DFT results

r2SCAN meta-GGA gives Gd2Pt12B5 (#8) (remark: the magnetic order is undecided) a maximum magnetic moment on an individual atom of 6.99 μ_B, a magnetization of 0.00 T, a Fermi-level spin polarization magnitude of 0.0 % and an energy of the lowest non-ferromagnetic order relative to the ferromagnetic state of -3 meV per magnetic atom.

r²SCAN+U+rVV10 predicts that Cs2LiMnCl6 (#139) has a maximum magnetic moment on an individual atom of 3.81 μ_B, a magnetization of 0.18 T and an energy of the lowest non-ferromagnetic order relative to the ferromagnetic state of 6 meV per magnetic atom.

r²SCAN+U predicts that Sr2CrTcO6 (I4/m) has a maximum magnetic moment on an individual atom of 2.27 μ_B, a magnetization of 0.10 T, a Fermi-level spin polarization magnitude of 100 % and an energy of the lowest non-ferromagnetic order relative to the ferromagnetic state of -212 meV per magnetic atom.

r2SCAN meta-GGA gives Mn4FeRh (#65) (remark: the magnetic order is undecided) a maximum magnetic moment on an individual atom of 3.76 μ_B, a magnetization of 0.00 T, a Fermi-level spin polarization magnitude of 0.0 % and an energy of the lowest non-ferromagnetic order relative to the ferromagnetic state of -272 meV per magnetic atom.

r2SCAN meta-GGA gives UBeSi (#194) a maximum magnetic moment on an individual atom of 2.19 μ_B, a magnetization of 0.00 T and a Fermi-level spin polarization magnitude of 0.0 %.

r2SCAN meta-GGA predicts that Mn6FeIr2Ga (#109) has a maximum magnetic moment on an individual atom of 3.73 μ_B, a magnetization of 0.14 T, a Fermi-level spin polarization magnitude of 49 % and an energy of the lowest non-ferromagnetic order relative to the ferromagnetic state of -258 meV per magnetic atom.

r²SCAN+U predicts that FeCrI2F2 (#98) has a maximum magnetic moment on an individual atom of 3.38 μ_B, a magnetization of 0.00 T and an energy of the lowest non-ferromagnetic order relative to the ferromagnetic state of -12 meV per magnetic atom.

DFT-LDA predicts that LiCuNbO4 (C2/c) has a maximum magnetic moment on an individual atom of 0.53 μ_B, a magnetization of 0.00 T and an energy of the lowest non-ferromagnetic order relative to the ferromagnetic state of -15 meV per magnetic atom.

r2SCAN meta-GGA gives Ni3Zn (#139) a maximum magnetic moment on an individual atom of 0.72 μ_B, a magnetization of 0.41 T, a Fermi-level spin polarization magnitude of 62 % and an energy of the lowest non-ferromagnetic order relative to the ferromagnetic state of 34 meV per magnetic atom.

r²SCAN+rVV10 gives UPtSn (F-43m) a maximum magnetic moment on an individual atom of 1.99 μ_B, a magnetization of 0.00 T and an energy of the lowest non-ferromagnetic order relative to the ferromagnetic state of -39 meV per magnetic atom.

r²SCAN+D4 predicts that MoI3 (Pmmn) has a maximum magnetic moment on an individual atom of 2.07 μ_B and a magnetization of 0.00 T.

r2SCAN meta-GGA predicts that Cd3MnTe2Se2 (#5) has a maximum magnetic moment on an individual atom of 4.30 μ_B, a magnetization of 0.00 T and an energy of the lowest non-ferromagnetic order relative to the ferromagnetic state of -7 meV per magnetic atom.

r²SCAN+U gives Tl2NiCrCl6 (#123) a maximum magnetic moment on an individual atom of 3.45 μ_B, a magnetization of 0.10 T, a Fermi-level spin polarization magnitude of 100 % and an energy of the lowest non-ferromagnetic order relative to the ferromagnetic state of -15 meV per magnetic atom.

r2SCAN meta-GGA predicts that ScMnP (Pnma) has a maximum magnetic moment on an individual atom of 3.23 μ_B, a magnetization of 0.76 T, a Fermi-level spin polarization magnitude of 87 % and an energy of the lowest non-ferromagnetic order relative to the ferromagnetic state of 17 meV per magnetic atom.

DFT (PBE) gives LaCoSn (#62) a maximum magnetic moment on an individual atom of 0.82 μ_B, a magnetization of 0.00 T, a Fermi-level spin polarization magnitude of 0.0 % and an energy of the lowest non-ferromagnetic order relative to the ferromagnetic state of -14 meV per magnetic atom.

r2SCAN meta-GGA predicts that Cs2TlMnF6 (I4/mmm) (remark: the magnetic order is undecided) has a maximum magnetic moment on an individual atom of 3.27 μ_B, a magnetization of 0.24 T and an energy of the lowest non-ferromagnetic order relative to the ferromagnetic state of 0.0 meV per magnetic atom.

r²SCAN+U+rVV10 gives CsFeTiO4 (#216) a maximum magnetic moment on an individual atom of 3.78 μ_B, a magnetization of 0.00 T and an energy of the lowest non-ferromagnetic order relative to the ferromagnetic state of -8 meV per magnetic atom.

DFT (PBE) gives CrVO4 (#109) a maximum magnetic moment on an individual atom of 2.04 μ_B, a magnetization of 0.59 T, a Fermi-level spin polarization magnitude of 99 % and an energy of the lowest non-ferromagnetic order relative to the ferromagnetic state of 18 meV per magnetic atom. Experiment gives CrVO4 (Cmcm) an ordered moment of 2.1 μB (for Cr, 4.2 K).

DFT (PBE) predicts that Mn2NiAl (#123) has a maximum magnetic moment on an individual atom of 3.06 μ_B, a magnetization of 0.00 T, a Fermi-level spin polarization magnitude of 0.0 % and an energy of the lowest non-ferromagnetic order relative to the ferromagnetic state of -60 meV per magnetic atom.

DFT (PBE) gives NaCrS2 (Fd-3m) a maximum magnetic moment on an individual atom of 2.77 μ_B, a magnetization of 0.49 T and an energy of the lowest non-ferromagnetic order relative to the ferromagnetic state of 18 meV per magnetic atom. Experimentally, NaCrS2 (O3-type layered, rhombohedral, R-3m) has an ordered moment of 3 μB (for Cr, quoted experimental value).

r2SCAN meta-GGA predicts that CaReO3 (#11) has a maximum magnetic moment on an individual atom of 0.92 μ_B, a magnetization of 0.00 T and an energy of the lowest non-ferromagnetic order relative to the ferromagnetic state of -226 meV per magnetic atom.

r2SCAN meta-GGA gives Fe3CoAs2 (#99) a maximum magnetic moment on an individual atom of 2.91 μ_B, a magnetization of 0.00 T, a Fermi-level spin polarization magnitude of 0.0 % and an energy of the lowest non-ferromagnetic order relative to the ferromagnetic state of -14 meV per magnetic atom.

r²SCAN+U gives FePO4 (#9) a maximum magnetic moment on an individual atom of 3.85 μ_B, a magnetization of 0.00 T and an energy of the lowest non-ferromagnetic order relative to the ferromagnetic state of -18 meV per magnetic atom. When FePO4 (Pnma) is measured, the ordered moment is 4.15 μB (for Fe, at 2 K, by neutron diffraction, on a powder).

r²SCAN+U predicts that Ni2F5 (#20) has a maximum magnetic moment on an individual atom of 1.71 μ_B, a magnetization of 0.00 T and an energy of the lowest non-ferromagnetic order relative to the ferromagnetic state of -6 meV per magnetic atom.

r²SCAN+U predicts that NiTeO3·H2O (#40) has a maximum magnetic moment on an individual atom of 1.71 μ_B, a magnetization of 0.00 T and an energy of the lowest non-ferromagnetic order relative to the ferromagnetic state of -11 meV per magnetic atom.

r²SCAN+U predicts that Cr5O12 (#155) has a maximum magnetic moment on an individual atom of 2.27 μ_B, a magnetization of 0.00 T and an energy of the lowest non-ferromagnetic order relative to the ferromagnetic state of -27 meV per magnetic atom.

r2SCAN meta-GGA gives CoRh2Se4 (#12) a maximum magnetic moment on an individual atom of 2.19 μ_B, a magnetization of 0.00 T and an energy of the lowest non-ferromagnetic order relative to the ferromagnetic state of -82 meV per magnetic atom.

r²SCAN+U gives LaAc3Fe4O12 (#167) a maximum magnetic moment on an individual atom of 3.92 μ_B, a magnetization of 0.00 T and an energy of the lowest non-ferromagnetic order relative to the ferromagnetic state of -266 meV per magnetic atom.

r2SCAN meta-GGA predicts that BaLaMn2O6 (#155) has a maximum magnetic moment on an individual atom of 3.01 μ_B, a magnetization of 0.69 T, a Fermi-level spin polarization magnitude of 100 % and an energy of the lowest non-ferromagnetic order relative to the ferromagnetic state of 21.4 meV per magnetic atom. Experiment gives BaLaMn2O6 (A-site ordered perovskite, tetragonal, P4/mmm) a saturation moment per atom of 0.6 μB (in 5 T field, magnetization).

DFT (PBE) predicts that RbScCl3 (#194) has a maximum magnetic moment on an individual atom of 0.12 μ_B, a magnetization of 0.02 T, a Fermi-level spin polarization magnitude of 63 % and an energy of the lowest non-ferromagnetic order relative to the ferromagnetic state of 2 meV per magnetic atom.

r2SCAN meta-GGA predicts that Mn3SbN (P-4m2) has a maximum magnetic moment on an individual atom of 3.78 μ_B, a magnetization of 0.00 T, a Fermi-level spin polarization magnitude of 0.0 % and an energy of the lowest non-ferromagnetic order relative to the ferromagnetic state of -337.7 meV per magnetic atom. Experimentally, Mn3SbN (T1 tetragonal (c/a > 1), P4/mmm) has an ordered moment of 0.3 μB (for Mn, Mn(III) site, neutron diffraction).

r2SCAN meta-GGA gives Sr2MnInO5 (#46) a maximum magnetic moment on an individual atom of 3.08 μ_B, a magnetization of 0.00 T and an energy of the lowest non-ferromagnetic order relative to the ferromagnetic state of -90 meV per magnetic atom.